First-principles data

SevenNet-0 (machine-learned potential) run on monoclinic AuCuPd3(001) surface (C2/c), 8.9 Å film finished: surface formation energy = 1.20 J m⁻²
DD-r²SCANH run on Li3BiO4 (Fmmm) finished: strong-absorption onset (α = 10 μm⁻¹) = 3.500 eV, R(589 nm) = 13.17 %, index of refraction at 589 nm = 2.139, extinction coefficient at 589 nm = 0.000, index of refraction at 193 nm = 1.880, extinction coefficient at 193 nm = 0.780
HSE06 run on NbNi8, (100) film, about 11 Å thick ({110} on the underlying cubic axes), with Pd for the outermost Ni finished: theoretical bandgap = 0.00 eV
PBEsol run on tetragonal Cu2HfPd5(100) surface (I4/mmm), 6.0 Å film finished: surface formation energy = 2.04 J m⁻²
HSE06 run on monoclinic AcBiNa2Se4 (P2/m) finished: theoretical largest energy gap near the Fermi level = 2.079 eV, theoretical HOMO-LUMO gap = 2.079 eV
r2SCAN run on trigonal Al3CuTi2 (P3m1), V_Al× defect (site 2 of 3), 24-atom cell finished: DOS within ~0.4 eV of EF = 0.643 states/eV per atom
vdW-DF2 run on tetragonal AgAl3As2Te2 (P-4m2), Se_Te defect, 1 in 8 (remark: doubtful: it includes the strain energy of another functional's geometry) finished: energy of substitution = -0.62 eV
r2SCAN run on cubic AgPd4Sr (F-43m), Zr_Sr defect, 1 in 4 finished: energy of substitution = -0.30 eV
optB88-vdW run on orthorhombic Mo11W (Immm) finished: DOS within ~0.4 eV of EF = 0.679 states/eV per atom
HSE06 run on tetragonal AlCo2Ir(110) surface (P4/mmm), 7.4 Å film finished: spin polarization near the Fermi level = 16.08 %, largest on-site spin moment = 1.901 μ_B
MS-B86bl run on CdGaAsS (R3m), (11-20) surface, 12.1 Å film (remark: doubtful: it includes the strain energy of another functional's geometry) finished: surface formation energy = 0.37 J m⁻²
N12-SX run on alpha-uranium(VI) oxide(10-10) surface (P-3m1), 16.3 Å film finished: theoretical direct band gap = 3.659 eV; vs experiment: bulk UO3 (P21): band gap 2.17 eV (experimental value quoted from Idriss)
HSE06 run on monoclinic Br4Cl2ReTl2(001) surface (C2/m), 11.8 Å film (remark: not the ground state) finished: theoretical bandgap = 2.44 eV
r2SCAN run on tetragonal Ba3SiO5 (tribarium silicate) (I4/mcm), Co_Si defect, 1 in 4 finished: cell length a = 7.293 angstrom, length of lattice vector c = 11.37 angstrom, doped-site bond distance d_avg, averaged over the 4 nearest neighbours = 1.784 angstrom, ΔV_atom/V_atom = 0.720 %
PET-OMat-S (machine-learned potential) run on tetragonal AlCoNiRu (I-4m2), Ni_Ru× defect, 32-atom cell, from the pure elements finished: ΔEf = -0.49 eV
r2SCAN run on tetragonal AlCaMgZn2 (I-4m2) finished: ΔEf = -0.24 eV per atom
r2SCAN run on tetragonal BeCd3S4(100) surface (I-42m), 14.0 Å film finished: surface formation energy = 1.14 J m⁻²
PBEsol run on tetragonal AgCu3Ti4Zr4 (I4mm) finished: DOS within ~0.4 eV of EF = 0.920 states/eV per atom, VRH shear modulus G = 40.98 GPa, VRH-averaged elastic modulus E = 110.4 GPa, maximum zone-centre vibrational frequency of the computational cell = 284.8 cm-1, polycrystalline Poisson's ratio ν (Hill average) = 0.347, aggregate compressional wave velocity VP = 5.051 km s⁻¹
HISS run on orthorhombic ordered Mg0.5Zn1.5LaIn2 (C222), Cd_In defect (site 2 of 3), 1 in 12 finished: DOS within ~0.4 eV of EF = 0.288 states/eV per atom
BEEF-vdW run on monoclinic ordered Hf0.6Ti0.4S2 (C2/m), sheet, 1 layer (remark: doubtful: it includes the strain energy of another functional's geometry) finished: ΔEf = -1.46 eV per atom
HSE06 run on hexagonal AlPd6Sn2(10-10) surface (P-62m), 18.2 Å film finished: theoretical bandgap = 0.00 eV
BEEF-vdW run on Fe3Co4Ni5 (P2/m), neutral Fe-on-Co antisite (next to 1 Co, 4 Fe and 7 Ni), 24-atom cell finished: DOS within ~0.4 eV of EF = 0.813 states/eV per atom, spin polarization near the Fermi level = -52.03 %, total spin magnetic moment of the cell = 35.73 μ_B, largest on-site spin moment = 2.687 μ_B
r2SCAN run on orthorhombic ordered Hg0.8Zn0.2Se0.8Te0.2(010) surface (Imm2), 8.7 Å film finished: ionization potential = 5.29 eV
r²SCAN+SOC run on tetragonal Al2BaSn2 (P4/nmm), Sn_Al× defect (4-fold site), 30-atom cell finished: DOS within ~0.4 eV of EF = 0.337 states/eV per atom
r2SCAN run on Ba5In2Zn, (010) film, about 7 Å thick (on the ordered crystal's own axes) finished: electron work function = 2.12 eV
optB88-vdW run on orthorhombic Ge2La3Ni3(010) surface (Cmcm), 10.3 Å film finished: DOS within ~0.2 eV of EF = 0.730 states/eV per atom
HSE06 run on scheelite-type calcium molybdate(101) surface, 14.2 Å film finished: average nearest-neighbor distance ⟨dNN⟩ = 1.860 angstrom, slab thickness between the outermost nuclei = 13.30 angstrom, shortest interatomic distance = 1.730 angstrom
SOGGA run on Zr5GaSn3 (P63/mcm), Ta substituting for Zr (8-fold site), 1 in 20 (remark: doubtful: it includes the strain energy of another functional's geometry) finished: energy of substitution = 0.91 eV
r2SCAN run on rhombohedral perovskite CuLaO3, Ag_Cu defect, 1 in 8 finished: energy of substitution = 2.18 eV
HSE06 run on Sc3Ru3Ge2Si (P-62m), neutral Ru vacancy, 27-atom cell finished: DOS within ~0.4 eV of EF = 0.247 states/eV per atom
r2SCAN run on A15 IrMo3, Pt_Ir defect, 1 in 8 finished: DOS within ~0.4 eV of EF = 1.047 states/eV per atom
HSE06+D3 run on rhombohedral ClSbSe (R-3m), sheet, 2 layers finished: theoretical direct band gap = 2.175 eV, hole eff. mass (directional harmonic avg.) = 0.936 m0